{"compound": "nickel manganese telluride NiMnTe", "space_group": "F-43m", "method": "r2SCAN", "minimum nickel–manganese bond distance d_min [Å]": 2.59, "minimum nickel–tellurium bond distance d_min [Å]": 2.59}
{"compound": "Zr4SnAsN2", "space_group": "P-6m2", "method": "r2SCAN", "DOS at the Fermi level (SOC included) [per eV per atom]": 0.32}
{"compound": "intermetallic SrCaPt2Ga2", "space_group": "P-3m1", "method": "r2SCAN", "spectral width of the indefinite-permittivity range [eV]": 0.58, "average imaginary part of the interband relative permittivity (800–2500 nm)": 18}
{"compound": "C16H13NO3S2", "space_group": "P21", "method": "r2SCAN+rVV10 shifted to the HSE06 gap", "principal refractive index at 589 nm (axis inclined 20° to c)": 1.88, "RI at 589 nm (along b)": 1.93, "index of refraction at 35° to the a-axis for a wavelength of 589 nm": 2.07}
{"compound": "strontium cerium palladium antimonide SrCePd2Sb2", "space_group": "P-3m1", "method": "r2SCAN+rVV10", "Ce magnetic moment [Bohr magnetons]": 0.91}
{"compound": "calcium ruthenium germanide CaRu2Ge2", "space_group": "I4/mmm", "method": "r2SCAN", "ΔE_f [eV/atom]": -0.56}
{"compound": "LiMg3Rh2", "space_group": "P-3m1", "method": "r2SCAN", "product of resistivity and electron mean free path along the least favourable axis [×10⁻¹⁶ Ω m²]": 17.7}
{"compound": "intermetallic Mg5NiCu4", "space_group": "P4/mmm", "method": "r2SCAN", "spontaneous magnetization [T]": 0.021, "spin polarization of the density of states at the Fermi level [%]": -8}
{"compound": "CsMgUBr6", "space_group": "P-31c", "method": "r2SCAN+U shifted to the HSE06 gap", "energy at which direct absorption first reaches 1 per micrometre [eV]": 3.01, "computed onset energy in excess of the band gap E_g [eV]": 0.00, "energy at which direct absorption first reaches 10 per micrometre [eV]": 3.59, "589 nm absorption coefficient due to k-conserving transitions [per μm]": 0.00, "ideal solar cell efficiency η (thickness L = 0.5 μm, direct absorption) [%]": 4.0}
{"compound": "intermetallic Mn3Ga2Al2", "space_group": "C2/m", "method": "r2SCAN", "DOS at the Fermi level [per eV per atom]": 0.38}
{"compound": "barium calcium zirconium oxide Ba4CaZr5O15", "space_group": "Cmmm", "method": "r2SCAN", "energy above the convex hull [meV atom⁻¹]": 41, "energy of cohesion [eV/atom]": 6.81, "density ρ [g/cm3]": 5.82}
{"compound": "Sr3InSn3", "space_group": "C2/m", "method": "r2SCAN", "single-crystal elastic constant C11 [GPa]": 61.5, "single-crystal elastic constant C12 [GPa]": 25.7, "single-crystal elastic constant C13 [GPa]": 16.5, "single-crystal elastic constant C22 [GPa]": 64.0, "single-crystal elastic constant C23 [GPa]": 23.6, "single-crystal elastic constant C33 [GPa]": 73.8}
{"compound": "calcium platinum iridium oxide CaPtIrO6", "space_group": "P-31c", "method": "r2SCAN shifted to the HSE06 gap", "n(0)": 2.79, "ε_inf": 7.78, "589 nm refractive index": 3.09, "zero-frequency electronic birefringence Δn(0)": 0.456, "birefringence Δn at 589 nm": 1.424, "energy at which direct absorption first reaches 1 per micrometre [eV]": 1.70}
{"compound": "C12H16BrFN2Pd", "space_group": "P-1", "method": "r2SCAN+rVV10", "electron band mass [m_e]": 3.00}
{"compound": "CaGaGe", "space_group": "Pnma", "method": "r2SCAN", "average volume per atom [Å³/atom]": 21.6, "expt.": "CaGaGe (P63/mmc): volume 22.31 Å³/atom (diffraction)"}
{"compound": "Y2Rh4Pt2B", "space_group": "I4/mmm", "method": "r2SCAN", "shear elastic modulus [GPa]": 77.6, "modulus of elasticity in tension [GPa]": 205, "Poisson's ratio ν": 0.32, "density ρ [g/cm3]": 11.8, "bulk modulus under hydrostatic loading [GPa]": 192, "universal anisotropy index A^U": 0.09}
{"compound": "Rb2TaNiS4", "space_group": "Fddd", "method": "r2SCAN+rVV10", "ΔE_f [eV/atom]": -1.23}
{"compound": "radium uranium titanium oxide Ra2UTiO6", "space_group": "I4/mmm", "method": "r2SCAN+U shifted to the HSE06 gap", "real part of the refractive index at 589 nm with the electric field perpendicular to c": 2.35, "refractive index for 589 nm light polarised parallel to the c-axis": 2.16}
{"compound": "Ba2SnVO6", "space_group": "I4/mmm", "method": "r2SCAN+U", "Ba 5p PDOS per atom integrated over occupied states": 5.9, "mean energy of the filled barium 5p states measured from the valence band edge [eV]": -11.17, "Sn 5s PDOS per atom integrated over occupied states": 0.6, "mean energy of the filled tin 5s states measured from the valence band edge [eV]": -7.70, "Sn 5p PDOS per atom integrated over occupied states": 0.9, "mean energy of the filled tin 5p states measured from the valence band edge [eV]": -5.05}
{"compound": "Cs2HgSnCl6", "space_group": "Fm-3m", "method": "r2SCAN+rVV10", "Sn 5p PDOS per atom integrated over occupied states": 1.4, "Cl 3p PDOS per atom integrated over occupied states": 5.6, "mean energy of the filled chlorine 3p states measured from the valence band edge [eV]": -3.22}
{"compound": "half-Heusler BiPtSc", "method": "HSE06", "computed band gap including spin-orbit coupling [eV]": 0.00}
{"compound": "intermetallic LaAgIn", "space_group": "P-62m", "method": "r2SCAN", "unscreened intraband plasma energy [eV]": 2.68, "minimum unscreened ħω_p over polarizations [eV]": 2.21, "lowest plasmon excitation energy [eV]": 11.31, "plasmonic figure of merit −ε′/ε″ at 633 nm": 0.16, "absorptance averaged over the solar spectrum in the opaque limit [%]": 42, "visible transmittance T_vis at a film thickness of 10 nm [%]": 23}
{"compound": "titanium sulfide TiS2", "space_group": "R-3m", "method": "r2SCAN+rVV10", "pressure coefficient of the band gap dE_g/dP [meV/GPa]": -79.1, "computed band gap volume deformation potential [eV]": 1.98, "computed dE_g^dir/d ln V [eV]": 0.53, "bulk modulus under hydrostatic loading [GPa]": 25.0, "expt.": "TiS2 (P-3m1): bulk modulus 45.9 GPa"}
{"compound": "BiSr4NTe", "space_group": "I4mm", "method": "r2SCAN+rVV10", "zz component of the Bi electric-field-gradient tensor in its principal axis system [×10²¹ V/m²]": -7.12, "η of the EFG at Bi": 0.00, "Bi quadrupolar coupling magnitude [MHz]": 72.6, "highest Bi NQR frequency [MHz]": 12.1, "zz component of the N electric-field-gradient tensor in its principal axis system [×10²¹ V/m²]": 2.02, "η of the EFG at N": 0.00}
{"compound": "SrTaTeO6", "space_group": "P-31c", "method": "r2SCAN", "average volume per atom [Å³/atom]": 14.9}
{"compound": "hafnium iron silicide Hf4FeSi", "space_group": "P4/mcc", "method": "r2SCAN", "Hf 5d partial density of states at the Fermi level per eV per Hf atom": 0.57, "Fe 3d partial density of states at the Fermi level per eV per Fe atom": 0.55, "Si 3p partial density of states at the Fermi level per eV per Si atom": 0.12}
{"compound": "Ce2Li2O2TeSe", "space_group": "P4mm", "method": "r2SCAN", "minimum cerium–oxygen bond distance d_min [Å]": 2.37, "minimum lithium–selenium bond distance d_min [Å]": 2.56, "minimum lithium–tellurium bond distance d_min [Å]": 2.73}
{"compound": "hollandite Cr4RbO8", "method": "HSE06", "computed electronic band gap [eV]": 0.10}
{"compound": "calcium yttrium sulfide Ca5Y3S8", "space_group": "R-3m", "method": "r2SCAN", "DOS at the Fermi level [per eV per atom]": 0.31}
{"compound": "K4CuAuSb2", "space_group": "C2/m", "method": "HSE06", "computed minimum direct band gap [eV]": 1.81, "computed band gap including spin-orbit coupling [eV]": 1.56, "computed direct gap E_g,dir with spin-orbit coupling included [eV]": 1.75}
{"compound": "scandium gallium arsenide Sc5Ga2As", "space_group": "Amm2", "method": "r2SCAN", "computed electronic band gap [eV]": 0.00}
{"compound": "lithium technetium hydride Li4TcH5", "space_group": "I4/m", "method": "r2SCAN", "shear elastic modulus [GPa]": 37.5, "modulus of elasticity in tension [GPa]": 91.1, "Poisson's ratio ν": 0.22, "density ρ [g/cm3]": 2.69, "bulk modulus under hydrostatic loading [GPa]": 51.0, "universal anisotropy index A^U": 2.9}